DFT results

CuNi2F6 (P42/mnm) | r²SCAN+U | magnetic moment: 0.00 μB/atom
C10H9BrN2O3 (P-1) | r²SCAN+rVV10 | electron effective mass along a direction 3° from [10−1]: 2.8 m_0 | effective electron mass at 27° to the a direction: 14 m_0
ZrCaGeO5 (P-1) | r²SCAN shifted to the HSE06 gap | index of refraction at 589 nm along a principal axis tilted 48° from a: 1.84 | refractive index at 589 nm for light polarized at 40° to b: 1.87 | refractive index (589 nm, 19° from c): 1.92
Y2OSe2 (Pnma) | r2SCAN meta-GGA | bulk modulus K: 74 GPa
GaZnRhSc (F-43m) | r2SCAN meta-GGA | density of states at the Fermi level: 0.33 per eV per atom
ZrP2S8 (P-4n2) | r²SCAN+rVV10 | bulk modulus divided by modulus of rigidity: 2.64 | speed of sound (longitudinal): 3.32 km s⁻¹ | sound velocity vT (shear mode): 1.67 km s⁻¹ | average elastic wave velocity vm: 1.87 km s⁻¹ | θ_Debye: 190 K | theoretical minimum κL: 0.43 W/(m K)
HfNbSn (I4/mmm) | r2SCAN meta-GGA | 400–700 nm absorption cross section per volume of a sphere in water in the small-particle limit: 14 μm²/μm³ | 700–1350 nm absorption cross section per volume of a sphere in water in the small-particle limit: 5.1 μm²/μm³
Ni3CoSe2S2 (Cmm2) | r2SCAN meta-GGA | formation energy per atom: -0.36 eV per atom
Ru2VSc (P4/mmm) | r2SCAN meta-GGA | ħω_p: 3.70 eV | root-mean-square Fermi velocity: 5.30 ×10⁵ m/s | λ × ρ0: 20.7 ×10⁻¹⁶ Ω m² | ħω_p,min: 3.29 eV | largest principal plasma frequency: 3.89 eV | ρλ product along the best axis: 19.5 ×10⁻¹⁶ Ω m²
Ti3CBi (Cmcm) | r2SCAN meta-GGA | lightness in the CIE L*a*b* color space: 73 | colour parameter a*: 2 | b* coordinate in CIELAB colour space: 2 | C*: 3
VGaO3 (P63/mmc) | r²SCAN+U | 300 K effective density of valence-band states NV: 6e+20 cm⁻³ | spacing between the uppermost valence band and the next one of like spin: 0.00 eV | energy distance to the opposite-spin VBM: 1.80 eV
BaGeTeO6 (P-31c) | r2SCAN meta-GGA | minimum Ge–O interatomic distance: 1.91 Å | minimum Te–O interatomic distance: 1.93 Å | minimum Ba–O interatomic distance: 2.70 Å
Zn2IrLa (R3m) | r2SCAN meta-GGA | bare conduction-electron plasma energy Ep: 4.31 eV | lowest of the three principal unscreened plasma energies: 3.43 eV | lowest plasmon frequency: 12.49 eV | plasmonic figure of merit −ε′/ε″ at 633 nm: 0.43 | percentage of solar radiation absorbed by an opaque slab: 39 % | visible light transmission (VLT) through a 10 nm film: 29 %
Pu2O3 (Ia-3) | r2SCAN meta-GGA | electron DOS mass mde: 2.1 m_0 | NC (300 K): 7.5e+19 cm⁻³ | energy of the next same-spin conduction band above the lowest conduction band: 0.05 eV | ΔE from CBM to opposite-spin CBM: 0.15 eV | mh: 39 m_0 | hole density-of-states effective mass: 16 m_0
Ca3Cu3As4O16 (P21/c) | r2SCAN meta-GGA | bulk modulus K: 64 GPa
ordered NaSe0.75S0.25 (P3m1) | HSE06 hybrid DFT | calculated minimum direct band gap: 1.59 eV | bandgap calculated with spin–orbit coupling (SOC): 1.46 eV | calculated direct band gap with SOC: 1.46 eV
Al8ZnRh2 (C2/m) | r2SCAN meta-GGA | ħω_p: 4.54 eV | root-mean-square Fermi velocity: 7.80 ×10⁵ m/s | λ × ρ0: 19.6 ×10⁻¹⁶ Ω m² | ħω_p,min: 3.87 eV | largest principal plasma frequency: 5.51 eV | ρλ product along the best axis: 13.1 ×10⁻¹⁶ Ω m²
Sr2Au3Ga4Sn (P-4m2) | r2SCAN meta-GGA | cell volume per atom: 22.0 A^3/atom
In4Zn2Y3 (C2/m) | r2SCAN meta-GGA | ħω_p: 4.00 eV | root-mean-square Fermi velocity: 5.57 ×10⁵ m/s | λ × ρ0: 18.3 ×10⁻¹⁶ Ω m² | ħω_p,min: 3.65 eV | largest principal plasma frequency: 4.41 eV | ρλ product along the best axis: 15.3 ×10⁻¹⁶ Ω m²
ordered V2In0.5Al0.5C (P-6m2) | r2SCAN meta-GGA | single-crystal elastic constant C11: 338 GPa | single-crystal elastic constant C12: 74.2 GPa | single-crystal elastic constant C13: 107 GPa | single-crystal elastic constant C33: 313 GPa | single-crystal elastic constant C44: 133 GPa
Pt2TaTi (Cmmm) | r2SCAN meta-GGA | Ti 3d electron count per atom (filled states): 2.9 | DOS-weighted average of E − EF over occupied Ti 3d states: -2.08 eV | Ta 5d electron count per atom (filled states): 4.0 | DOS-weighted average of E − EF over occupied Ta 5d states: -2.83 eV | Pt 5d electron count per atom (filled states): 8.8 | DOS-weighted average of E − EF over occupied Pt 5d states: -4.33 eV
NiMoZrHf (F-43m) | r2SCAN meta-GGA | lightness in the CIE L*a*b* color space: 79 | colour parameter a*: 1 | b* coordinate in CIELAB colour space: 5 | C*: 5
Gd6BCl12 (R-3) | r²SCAN+rVV10 | cell volume per atom: 27.0 A^3/atom
SnRh2SrAs (P4/nmm) | r2SCAN meta-GGA (remark: metallic, and in good metals electrons carry most of the heat) | bulk modulus divided by modulus of rigidity: 2.93 | speed of sound (longitudinal): 4.50 km s⁻¹ | sound velocity vT (shear mode): 2.18 km s⁻¹ | average elastic wave velocity vm: 2.45 km s⁻¹ | θ_Debye: 268 K | theoretical minimum κL: 0.67 W/(m K)
CoTi3Zr3As2 (P-62m) | r2SCAN meta-GGA | minimum Ti–Co interatomic distance: 2.45 Å | minimum Ti–As interatomic distance: 2.79 Å | minimum Zr–As interatomic distance: 2.79 Å
Na2Cu2P2O7F2 (C2/c) | HSE06 hybrid DFT | calculated minimum direct band gap: 4.47 eV
Re3As7 (Im-3m) | r2SCAN meta-GGA | nearest-neighbour spacing d(As–As): 2.56 Å | minimum Re–As interatomic distance: 2.57 Å
Ti2Ta3Rh (C2/m) | r2SCAN meta-GGA | mean Bader atomic volume of titanium: 11.1 Å3 | mean Bader atomic volume of tantalum: 19.1 Å3 | mean Bader atomic volume of rhodium: 20.9 Å3
dicalcium magnesium disilicate (P-421m) | r²SCAN shifted to the HSE06 gap | RI at 589 nm (polarization ⊥ c): 1.65 | RI at 589 nm (along c): 1.66; vs observed: refractive index = 1.632 (åkermanite, single crystal, at 589 nm, in the basal plane, synthetic), refractive index = 1.64 (at 589 nm, along c)
Na2CaHgF6 (R3) | r2SCAN meta-GGA | calculated band-gap energy: 3.74 eV
Zr8C2O (C2/m) | r2SCAN meta-GGA | optical reflectivity R at 450 nm: 48 % | optical reflectivity R at 550 nm: 50 % | optical reflectivity R at 633 nm: 49 % | optical reflectivity R at 650 nm: 50 %
C11H9CeN2O7 (P-1) | r²SCAN+rVV10 | 300 K effective density of valence-band states NV: 2.3e+21 cm⁻³ | spacing between the uppermost valence band and the next one of like spin: 0.00 eV | energy distance to the opposite-spin VBM: 2.60 eV